Crystal, Symmetry, Functional, Volume [Å³ per atom], expt.
molybdenum telluride MoTe2, No. 205, PBEsol, 24.5, MoTe2 (P63/mmc): volume 24.96 Å³/atom (diffraction)